GaAl₃SbAs₃ in R3m, -3.6% uniaxial strain along [1-100] by SCAN+rVV10 (remark: doubtful: the gap is so narrow that the bands may be crossed or inverted) → calculated electronic band gap 0.13 eV
TaV3CN in Imm2, on the lattice of TaMo3CN by DFT-HSE06 → calculated electronic band gap 0.00 eV
B2 YZn in Pm-3m by rev-vdW-DF2 → electronic density of states near the Fermi level (within about 0.2 eV) 1.147 states/eV per atom, mean Fermi velocity ⟨vF⟩ 2.950 10⁵ m/s, Voigt–Reuss–Hill shear modulus 33.79 GPa, Hill Young's modulus EH 86.02 GPa, elastic constant C11 93.96 GPa, elastic constant C12 47.67 GPa [experiment: C11 99.7 GPa (single crystal, single-crystal measurement), C12 46.5 GPa (single crystal, single-crystal measurement)]
Ag₂TeI₄ in I4/m, -1.6% biaxial strain in the (100) plane by DFT-HSE06 → c-axis length 7.742 Å, crystallographic density Dx 5.237 g/cm^3, avg. NN distance rNN 2.885 Å, minimum distance from Ag to its nearest neighbors 2.871 Å, first-shell Ag bond distance (max.) 2.872 Å, perpendicular strain ε⊥ along the (100) normal 0.134 %
NaBaSF in P4/nmm, +3.6% uniaxial strain along [001] by RS-DDH → calculated minimum direct energy gap 5.258 eV
BaSr₃S₄ in P4/mmm, at 2 GPa by DFT-HSE06 → calculated minimum direct energy gap 3.207 eV
CaGe in Cmcm, +3% biaxial strain in the (001) plane, other dimensions held by DFT-r2SCAN → electronic density of states near the Fermi level (within about 0.2 eV) 0.376 states/eV per atom, strain energy per atom 16.00 meV atom⁻¹, average in-plane normal stress (+ tensile, − compressive) 3.233 GPa
AsNS₂F₆ in C2/m, at 1.5 GPa by rVV10 → V/N 14.6 Å^3/atom
CuInSn in P2/m, on the lattice of AgInSn by optB86b-vdW → electronic density of states near the Fermi level (within about 0.2 eV) 0.370 states/eV per atom
InAl₂GaAsSb₃ in Pm by r²SCAN+D3(BJ) → harmonic mean of the directional hole effective masses 0.138 m0, mixing enthalpy with respect to Pm InAl₃AsSb₃ and Pm InGa₃AsSb₃ -9.562 meV atom⁻¹
cubic antiperovskite Sr₃SnO, -0.8% uniaxial strain along [001] by MACE-MPA-0+D3(BJ) (machine-learned potential) → V/N 26.4 Å^3/atom
Al₄PAsSb₂ in R3m by DFT-PBEsol → harmonic mean of the directional hole effective masses 0.238 m0, Voigt–Reuss–Hill shear modulus 33.91 GPa, Hill Young's modulus EH 86.33 GPa, elastic constant C11 113.5 GPa, elastic constant C12 39.37 GPa
W₆IrNi in Pm3̄ by MACE-MPA-0 (machine-learned potential) (remark: without LO-TO splitting) → highest Γ-point phonon frequency 164 cm⁻¹
TiNbV₄ in F4̄3m by DFT-r2SCAN (remark: without LO-TO splitting) → highest Γ-point phonon frequency 331 cm⁻¹
HfS in P63/mmc by DFT-r2SCAN → lowest Γ-point phonon frequency excluding acoustic modes (imaginary reported as negative) 122.1 cm⁻¹
AlGa2PAs2 in I-4m2, +1% uniaxial strain along [100] by DFT-r2SCAN → strain energy per atom 0.890 meV atom⁻¹, axial stress under uniaxial loading (tensile positive) 1.276 GPa
Li2LaLuTe4 in P2/m by PET-MAD-S 1.6 (machine-learned potential) (remark: without LO-TO splitting) → highest Γ-point phonon frequency 214 cm⁻¹
Pt₂CuAl in I4/mmm by PET-MAD-S 1.6 (machine-learned potential) (remark: without LO-TO splitting) → highest Γ-point phonon frequency 267 cm⁻¹
LaTi2Ge4 in I4/mmm by DFT-r2SCAN → ΔEf -0.49 eV per atom
WPd₂In in P4/mmm by DFT-PBEsol (remark: doubtful) → mean Fermi velocity ⟨vF⟩ 4.631 10⁵ m/s
HfTiSi in Ima2 by DFT (LDA) → ΔEf -0.73 eV per atom
Ti₂Pt₂NiCuAl₂ in P4̄m2 by DFT-PBEsol → a 4.291 Å, c-axis length 6.054 Å, crystallographic density Dx 9.863 g/cm^3, avg. NN distance rNN 2.617 Å, minimum distance from Ni to its nearest neighbors 2.608 Å, first-shell Ni bond distance (max.) 2.623 Å
Pb₃TeO₄I₂ in Amm2 by DFT-r2SCAN → CBM effective mass 0.42 m0
MgHg2S3 in Cmc21 by DFT-PBEsol (remark: doubtful) → average high-frequency dielectric constant 7.333, orientationally averaged refractive index in the long-wavelength limit 2.708